Within SevenNet-l3i5 (machine-learned potential), TiTaO4 in Pmn2_1 is found to have a volume of 11.5 Å³/atom.
Within PET-OMAD-S (machine-learned potential), IrPtGeSi in Pmc2_1 is found to have a volume of 15.1 Å³/atom.
Within PET-OMAD-S+D3(BJ) (machine-learned potential), In3AlGa2P3As3 in P31m is found to have a volume of 23.3 Å³/atom.
Within PBE+D3(BJ), CdSnS2 in R3m is found to have a volume of 26.9 Å³/atom.
Within GGA-PBE, GaAlO3 in Cm is found to have a volume of 10.3 Å³/atom.
BaPbRuSnO6 in I-4 was studied in GGA-PBE, where its volume equals 13.8 Å³/atom.
Experimentally, SrZn2Sb2 (P-3m1) has a volume of 27.06 Å³/atom (diffraction). SrZn2Sb2 in P-3m1 was studied in SevenNet-0 (machine-learned potential), where its volume equals 28.0 Å³/atom.
ordered Sn0.25Ge0.75O2 in P2 was studied in rigid-ion Morse (force field), where its volume equals 9.9 Å³/atom.
Within PET-MAD-S 1.6 (machine-learned potential), Hf2TiWSi8 in C222 is found to have a volume of 14.8 Å³/atom.
Within PET-OMat-S (machine-learned potential), Hf2CoPt3Si4 in Cm is found to have a volume of 15.3 Å³/atom.
Within r2SCAN+D3(BJ), ordered GaTe0.125S0.125Se0.75 in Cm is found to have a volume of 24.8 Å³/atom.
ordered Hg0.75Zn0.25Se0.25S0.25Te0.5 in Cm was studied in DFT-LDA, where its volume equals 28.1 Å³/atom.